Computed values

marcasite-type RuSb2 (Pnnm) was studied in r2SCAN, where its cell volume per atom equals 21.5 Å³ per atom. As measured, it has a volume of 21.05 Å³/atom (diffraction).
Within r2SCAN, a cubic RbPaO3(110) slab (#221) is found to have a surface energy per unit area of 1.04 J/m².
Within r2SCAN, Hf2Te (C2/m) is found to have a mass per unit volume of 10.10 g cm⁻³, an energy relative to competing phases of 26 meV/atom, a cohesive energy Ec of 5.55 eV/atom and an electronic DOS g(EF) of 0.58 per eV per atom.
Within r2SCAN, Hf8Ti24CuC20S16 (P-3m1) is found to have a mass per unit volume of 6.22 g cm⁻³, an energy relative to competing phases of 70 meV/atom, a cohesive energy Ec of 6.59 eV/atom and an electronic DOS g(EF) of 0.30 per eV per atom.
orthorhombic Ca2Cu2Al (#71) was studied in r2SCAN, where its K0 equals 53 GPa.
trigonal Ca2BeAl2Si3 (#156) was studied in r2SCAN, where its G-modulus equals 48 GPa and its E-modulus equals 116 GPa.
trigonal GaTiV2N2 (#156) was studied in r2SCAN, where its elongation of the equilibrium crystal habit equals 1.35, its Wulff shape flatness equals 1, its fractional area of the dominant set of symmetry-equivalent faces on the Wulff polyhedron equals 29 %, its average surface energy of the equilibrium crystal shape equals 1.73 J/m², its nanoparticle formation energy (size 5 nm) equals -0.924 eV/atom and its equilibrium morphology sphericity equals 0.93.
a trigonal Ti3Ga2N2(01-14) slab (#164) was studied in r2SCAN, where its work function φ equals 3.70 eV.
Within r2SCAN+D4, monoclinic BiGeSe2I (#12) is found to have a heat of formation of -0.33 eV/atom.
Within r2SCAN, monoclinic ZrTi3O8 (#15) is found to have a cell volume per atom of 12.1 Å³ per atom.
Within r2SCAN, Zr4Ta4C7 (I4/mmm) is found to have a K0 of 258 GPa.
Within a learned potential, on slabs that it relaxed and DFT didn't, tetragonal TiSn2O4 (#135) is found to have a ⟨γ⟩_Wulff (MLIP-relaxed slabs, not DFT-relaxed) of 0.53 J/m², a surface area share of the dominant form in the equilibrium morphology (slabs relaxed by ML potential, not DFT) of 45 %, a Wulff shape flatness (MLIP-relaxed slabs, no DFT relaxation) of 1, an equilibrium morphology elongation (slabs optimised with an ML potential, not with DFT) of 2.21 and an equilibrium morphology sphericity (slabs optimised by ML potential, not by DFT) of 0.87.
Within the study of doping limits (r2SCAN, against HSE06's band edges), MgAl6Si4C9 (P21/c) is found to have an E_pin(p-type) − E_VBM of 0.65 eV, an n-type Fermi-level limit below EC of 1.03 eV and a lesser of the p-type doping limit above EV and the n-type doping limit below EC of 0.65 eV.
Within r2SCAN, UB6O12 (R-3) is found to have a calculated band gap of 2.19 eV.
Within r2SCAN, orthorhombic TiHg3 (#63) is found to have a mass per unit volume of 12.48 g cm⁻³, a cohesive energy Ec of 1.46 eV/atom and an electronic DOS g(EF) of 0.46 per eV per atom.
Within r2SCAN+rVV10, a hexagonal Ba2P(0001) slab (#194) is found to have a work function φ of 3.01 eV.
an orthorhombic YScS3(130) slab (#63) was studied in r2SCAN, where its surface energy per unit area equals 0.69 J/m².
BaSr4Zn2TiN6 (P4/nmm) was studied in r2SCAN, where its mass per unit volume equals 4.88 g cm⁻³, its energy relative to competing phases equals 13 meV/atom and its cohesive energy Ec equals 4.20 eV/atom.
an orthorhombic perovskite NdVO3(111) slab was studied in r2SCAN (remark: may be polar), where its surface energy per unit area equals 1.61 J/m².
Within HSE06+D3, orthorhombic GaOBr (gallium oxybromide) (#29) is found to have a heat of formation of -1.52 eV/atom.
Within HSE06, orthorhombic Cd2SbN3 (#36) is found to have a calculated smallest direct gap of 0.90 eV and a calculated fundamental gap including spin–orbit effects of 0.90 eV.
cubic Yb3Ga2Si3O12 (#230) was studied in r2SCAN, where its K0 equals 159 GPa.
trigonal NaTa3N4 (#164) was studied in r2SCAN, where its cell volume per atom equals 11.2 Å³ per atom.
Within r2SCANh, GdIn31O48 (R-3) is found to have a cell volume per atom of 13.1 Å³ per atom.